Task: estimate the PBEsol+SOC result for Ge2 Ni3 Pt1 (space group P4mm, #99).
Answer: density of electronic states g(E) within roughly 0.4 eV on either side of the Fermi level 0.287 states/eV per atom

Task: estimate the HSE06+D3(BJ) result for GaAl2Te3 (space group C2/m).
Answer: E_form -0.4 eV atom⁻¹

Q: What does DFT (PBEsol) give for Co2GaGe (space group Fm-3m) (+1.5% biaxial strain in the (001) plane)?
A: The average volume per atom is 12 Å³ per atom.

Task: estimate the SCAN+rVV10 result for Li1 Pt1 Ti4 (space group P4/mmm, #123) (-2.4% biaxial strain in (110), no Poisson relaxation).
Answer: density of electronic states g(E) within roughly 0.2 eV on either side of the Fermi level 0.532 states/eV per atom

Task: estimate the WC+SOC result for PdAuIn2 (space group P4/mmm) (at 15 GPa).
Answer: density of electronic states g(E) within roughly 0.2 eV on either side of the Fermi level 0.241 states/eV per atom and average Fermi velocity 11.09 10⁵ m/s

In experiments on PtB (P63/mmc), the volume is 9.91 Å³/atom (diffraction).
Task: estimate the r2SCAN meta-GGA result for platinum monoboride (space group I41/amd, #141).
Answer: average volume per atom 11 Å³ per atom

Q: What does HSE06 hybrid DFT give for Zr3Mg2 (space group R-3m)?
A: The density of electronic states g(E) within roughly 0.2 eV on either side of the Fermi level is 0.942 states/eV per atom.

Q: What does HSE06 hybrid DFT give for ordered CdSe0.5S0.5 (space group P3m1, #156) (4/4 superlattice)?
A: The calculated band gap is 1.6 eV.

Task: estimate the WC result for Ag1 Au1 C2 Ir2 Y4 (space group I4/mmm, #139).
Answer: density of electronic states g(E) within roughly 0.4 eV on either side of the Fermi level 0.370 states/eV per atom

Q: What does r2SCAN meta-GGA give for SbPSe (space group Immm)?
A: The E_form is 0.2 eV atom⁻¹.

Q: What does DFT (PBEsol) give for Al1 Ga1 Mg1 S2 Se1 Te1 (space group P1, #1) ((001) biaxial strain, ε = -1.6%)?
A: The static k value is 9.

Task: estimate the r2SCAN meta-GGA result for Cd1 P1 Pt5 (space group P4/mmm, #123).
Answer: mass density 16.90 g/cm^3, average nearest-neighbor distance ⟨d_NN⟩ 2.531 Å, length of lattice vector a 3.935 Å, c 7.101 Å and average distance from the Cd site to its 12 nearest neighbors 2.857 Å

Task: estimate the WC result for In2 O6 Sr3 (space group I4/mmm, #139).
Answer: electron band mass 0.28 m₀

Task: estimate the SevenNet-0 (machine-learned potential) result for Zr3W2AlC2 (space group P3m1).
Answer: softest optical mode frequency at q = 0 (negative if unstable) 41.66 cm-1

Task: estimate the HSE12s result for Cr3 N1 (space group P6322, #182) ((0001) biaxial strain, ε = -3%) (remark: without LO-TO splitting).
Answer: maximum zone-center phonon frequency (no LO-TO splitting) 697 cm-1

Task: estimate the DFT (PBEsol) result for strontium peroxide (space group Cmcm, #63) (uniaxial strain ∥ [100]: -3%).
Answer: softest optical mode frequency at q = 0 (negative if unstable) 95.24 cm-1, average high-frequency dielectric constant 2.876 and n_∞ (orientational average) 1.696

Q: What does MACE-MPA-0 (machine-learned potential) give for Al2 B1 Ir2 La1 (space group P4/mmm, #123)?
A: The average volume per atom is 17 Å³ per atom.

Task: estimate the rev-vdW-DF2 result for C2 Ge3 Mo4 Si1 Sr2 (space group I4mm, #107) (remark: doubtful: it includes the strain energy of another functional's geometry).
Answer: mixing energy relative to SrMo2Si2C and SrMo2Ge2C in the P4/mmm structure -1.154 meV atom⁻¹

Q: What does optB88-vdW give for Cu1 Ni1 O2 (space group Pmmm, #47) (remark: doubtful: it includes the strain energy of another functional's geometry)?
A: The E_form is -0.8 eV atom⁻¹.

Task: estimate the r2SCAN meta-GGA result for In1 O2 Sc1 (space group R-3m, #166).
Answer: E_form -1.9 eV atom⁻¹

Q: What does DFT (PBEsol) give for ordered TaGe0.5Si1.5 (space group Cm, #8)?
A: The E_form is -0.4 eV atom⁻¹.

Task: estimate the PET-OMat-S (machine-learned potential) result for Hg2BC2 (space group I4/mmm).
Answer: average volume per atom 14 Å³ per atom

Q: What does DFT (PBEsol) give for CsRbCd2Bi2 (space group P4mm) (on the lattice of CsRbMg2Bi2) (remark: without LO-TO splitting)?
A: The maximum zone-center phonon frequency (no LO-TO splitting) is 123 cm-1.

Q: What does r2SCAN meta-GGA give for AlB2-type ZrB2 (space group P6/mmm) (-2.4% uniaxial strain along [1-100], other dimensions held)?
A: The density of electronic states g(E) within roughly 0.2 eV on either side of the Fermi level is 0.092 states/eV per atom, the energy difference ΔE with respect to the unstrained lattice is 11.27 meV atom⁻¹ and the uniaxial stress (+ tensile, − compressive) is -15.05 GPa.

Q: What does Stillinger-Weber (force field) give for Cd1 S1 Se2 Te1 Zn3 (space group P1, #1)?
A: The average volume per atom is 25 Å³ per atom.

Q: What does HSE06 hybrid DFT give for Ba1 Ca1 Nb2 O6 (space group Fm-3m, #225) (at 7.5 gigapascals)?
A: The calculated band gap is 0.0 eV.

Q: What does MS0 give for C1 Ga3 La2 (space group Imm2, #44)?
A: The calculated band gap is 0.0 eV.

Q: What does DFT (PBEsol) give for Hg4 S4 Sn1 Te1 (space group R3m, #160)?
A: The E_form is -0.1 eV atom⁻¹.

Task: estimate the HSE06+D3(BJ) result for Po3 Se8 Te1 (space group C2, #5).
Answer: hole eff. mass (directional harmonic avg.) 0.226 m₀, highest Γ-point phonon frequency of the simulation cell 220.2 cm-1 and mixing energy relative to TeSe2 and PoSe2 in the C2 structure 4.138 meV atom⁻¹

Q: What does r2SCAN+D3(BJ) give for TaWV2S8 (space group Pmm2) (+2.4% biaxial strain in the (010) plane, other dimensions held) (remark: without LO-TO splitting)?
A: The maximum zone-center phonon frequency (no LO-TO splitting) is 406 cm-1.

Task: estimate the revTPSS result for ordered Ge0.25Si0.75 (space group P-4m2, #115) (at 6 gigapascals).
Answer: average volume per atom 19 Å³ per atom

Q: What does MS0 give for MgLaNi2Bi2 (space group P-3m1)?
A: The density of electronic states g(E) within roughly 0.2 eV on either side of the Fermi level is 0.491 states/eV per atom.